First-principles data

PET-OMAD-S (machine-learned potential) gives TaTi2C3 [P-3m1] a volume per atom of 10.2 Å³/atom.
r2SCAN predicts that Au2S (aurous sulfide) [Pn-3m] (pressurized to 1 GPa) has a hole conductivity effective mass (directional harmonic mean) of 0.469 m0.
r2SCAN predicts that zinc-blende ZnS [F-43m] has a conduction-band effective mass of 0.19 m0. As measured, it has an electron mass of 0.2 m_e (infrared cyclotron resonance in pulsed fields).
PBEsol gives Li2ZrN2 (lithium zirconium nitride) [P-3m1] (under biaxial strain of -1.6% in the (0001) plane) a hole conductivity effective mass (directional harmonic mean) of 0.506 m0, a G_Hill of 124.2 GPa, an isotropic Young's modulus in the Voigt–Reuss–Hill (VRH) scheme of 291.8 GPa, a stiffness matrix element C11 of 397.6 GPa and a stiffness matrix element C12 of 85.23 GPa.
PET-OMat-S (machine-learned potential) predicts that Nb2ZrC [P6_3/mmc] has a volume per atom of 16.6 Å³/atom.
PBEsol predicts that face-centered cubic platinum (uniaxial [110] strain of +4.5%) has a volume per atom of 15.1 Å³/atom. As measured, unstrained Pt (Fm-3m) has a volume of 15.09 Å³/atom (diffraction).
r2SCAN gives ZrVC2 [P4/mmm] a near-Fermi-level density of states (DOS, window half-width ≈ 0.2 eV) of 0.467 states/eV per atom, a mean Fermi velocity ⟨v_F⟩ of 4.194 10⁵ m/s, a G_Hill of 181.5 GPa, an isotropic Young's modulus in the Voigt–Reuss–Hill (VRH) scheme of 438.8 GPa, a stiffness matrix element C11 of 485.5 GPa and a stiffness matrix element C12 of 144.5 GPa.
PET-MAD-S 1.6 (machine-learned potential) predicts that Ta3NbC2 [P3m1] has a formation energy from the elements of -0.70 eV per atom.